Calculated properties

W2Mo4RuAg (space group Pmmm, no. 47)
functional: LAK
DOS near E_F (about ±0.2 eV): 0.994 states/eV per atom

ordered GaSe0.5S0.5 (space group R3m, no. 160), -1% uniaxial deformation along [1-100]
functional: r²SCAN+D3(BJ)
strain energy: 0.753 meV atom⁻¹
σ_uniaxial (tensile > 0): -1.050 GPa

Mg2La2Au2Si3Ge (space group C2, no. 5)
functional: HSE06 hybrid DFT
calculated bandgap energy: 0.00 eV

Ba2LaNbO6 (space group C2/m, no. 12), +1% uniaxial deformation along [100]
functional: r2SCAN meta-GGA
V/N: 16.3 Å³ per atom
experimental value: unstrained Ba2LaNbO6 (C2/m): volume = 15.61 Å³/atom (300 K, diffraction)

WAs2 (tungsten diarsenide) (space group C2/m, no. 12), (001)-plane biaxial strain: +0.5%
functional: SCAN
calculated bandgap energy: 0.00 eV

HfSe2 (hafnium diselenide) (space group Pbca, no. 61)
functional: MS-PBEl
V/N: 22.7 Å³ per atom

LuTi2Al3Ga (space group Fmm2, no. 42)
functional: r2SCAN meta-GGA
volumetric mass density: 5.670 g/cc
avg. NN distance r_NN: 2.696 Å
a: 5.404 Å
unit cell dimension b: 9.520 Å
cell parameter along the c axis: 9.594 Å
average distance between Ga and its 9 nearest neighbours: 2.785 Å

NaRb2TlI6 (space group R-3, no. 148)
functional: DFT (PBEsol)
minimum optical phonon frequency ω_min at the Γ point (imaginary modes negative): 21.68 cm^-1

BeZnGe2N4 (space group I-4, no. 82)
functional: r2SCAN meta-GGA
volumetric mass density: 5.591 g/cc
avg. NN distance r_NN: 1.842 Å
a: 4.352 Å
cell parameter along the c axis: 8.648 Å
mean N-site bond distance (CN = 4): 1.883 Å

ordered Be2Zr0.5Ti0.5 (space group Immm, no. 71), (001)-plane biaxial strain: +0.5%
functional: r2SCAN meta-GGA
V/N: 12.6 Å³ per atom

Y3ScO (space group Pm-3m, no. 221)
functional: SG4
remark: without LO-TO splitting
ω_max(Γ): 321 cm^-1

AlNbO4 (aluminum niobate) (space group F-43m, no. 216)
functional: r²SCAN+D3(BJ)-ATM
calculated bandgap energy: 5.48 eV

Ba4BiAsO8 (space group Cmmm), +0.75% uniaxial strain along [100]
functional: MACE-MPA-0 (machine-learned potential)
remark: without LO-TO splitting
ω_max(Γ): 598 cm^-1

CsCd4As3 (space group P4/mmm)
functional: r2SCAN meta-GGA
minimum optical phonon frequency ω_min at the Γ point (imaginary modes negative): 39.51 cm^-1
average lattice thermal conductivity at 300 K: 0.952 W/(m K)
κ_ph(300 K) perpendicular to the c axis: 1.212 W/(m K)
κ_L along the c axis at 300 K: 0.432 W/(m K)
average lattice thermal conductivity of the isotopically pure crystal at 300 K: 0.954 W/(m K)

CdFe2SiP (space group I4mm, no. 107)
functional: vdW-DF2
V/N: 15.0 Å³ per atom

RuAg3 (space group P-6m2, no. 187), constrained to the RuRh3 lattice
functional: DFT (PBEsol)
avg. NN distance r_NN: 2.649 Å
mean Ag-site bond distance (CN = 12): 2.674 Å

FrKF2 (space group R-3m, no. 166), (0001)-plane biaxial strain: -2.4%
functional: DFT (PBEsol)
V/N: 22.7 Å³ per atom

Ba4P2ClBr (space group P2/m, no. 10)
functional: r2SCAN meta-GGA
ΔE_f: -1.93 eV per atom

K2PdSe2 (space group Cmc21, no. 36)
functional: BLYP
remark: doubtful: it includes the strain energy of another functional's geometry
ΔE_f: -0.94 eV per atom

Al4NP3 (space group Amm2), -0.75% biaxial strain in the (001) plane
functional: GFN1-xTB (tight binding)
strain energy: 0.691 meV atom⁻¹
average in-plane stress (tensile positive): -0.774 GPa

LaZrSi (space group P4/nmm)
functional: HSE06 hybrid DFT
remark: doubtful: it includes the strain energy of another functional's geometry
ΔE_f: -0.65 eV per atom

Ba2Sr2P2O (space group I4/mmm, no. 139), under biaxial strain of +2% in the (001) plane, other dimensions fixed
functional: r2SCAN meta-GGA
minimum optical phonon frequency ω_min at the Γ point (imaginary modes negative): 46.34 cm^-1

BaTaO3 (space group Pm-3m, no. 221)
functional: DFT (PBEsol)
resistivity ρ at 300 K: 9.0 μΩ cm

Sr3PbO4 (space group Amm2, no. 38), (100)-plane biaxial strain: +4.5%
functional: r2SCAN meta-GGA
a: 5.017 Å
unit cell dimension b: 7.740 Å
cell parameter along the c axis: 7.644 Å
volumetric mass density: 5.975 g/cc
avg. NN distance r_NN: 2.429 Å
min. Pb–1NN distance: 2.273 Å

Ti2NbSi2 (space group P4/mbm, no. 127), +3% uniaxial deformation along [110]
functional: PET-OMat-S (machine-learned potential)
minimum optical phonon frequency ω_min at the Γ point (imaginary modes negative): 130.7 cm^-1

ReWS3Se (space group P3m1, no. 156)
functional: HSE06+D3(BJ)
minimum optical phonon frequency ω_min at the Γ point (imaginary modes negative): 31.87 cm^-1

CaAl2Te4 (space group P4/nbm)
functional: SevenNet-l3i5 (machine-learned potential)
elastic constant C44: 15.50 GPa
ν (Hill average): 0.300
longitudinal wave velocity of the polycrystalline aggregate: 3.092 km/s
S-wave velocity of the polycrystalline material: 1.653 km/s
elastic Debye temperature θ_D: 172.8 K

TiAuAl (space group P-6m2, no. 187)
functional: r²SCAN+rVV10
(ρλ)_ab: 18.85 10⁻¹⁶ Ω m²
ρ_0 × λ (∥ c): 8.280 10⁻¹⁶ Ω m²

Y2Ir2Cu (space group Immm)
functional: HSEsol
DOS near E_F (about ±0.2 eV): 0.404 states/eV per atom

MgAgAs-type LuNiSb
functional: PET-OMat-S (machine-learned potential)
average lattice thermal conductivity at 300 K: 10.71 W/(m K)
average lattice thermal conductivity of the isotopically pure crystal at 300 K: 10.90 W/(m K)
experimental value: thermal conductivity = 5.9 W/(m K) (polycrystal, 300 K, less the electrons' part, laser flash)

Ta4V4Al3Sn (space group P2/m, no. 10)
functional: r2SCAN meta-GGA
DOS near E_F (about ±0.4 eV): 0.750 states/eV per atom
highest zone-center phonon frequency of the computed cell: 515.4 cm^-1
alloy formation enthalpy from the Imma parent compounds TaVSn and TaVAl: -13.96 meV atom⁻¹

ordered Hf5Zn0.5Cd0.5 (space group I4/mmm, no. 139)
functional: vdW-DF3-opt1
DOS near E_F (about ±0.4 eV): 1.104 states/eV per atom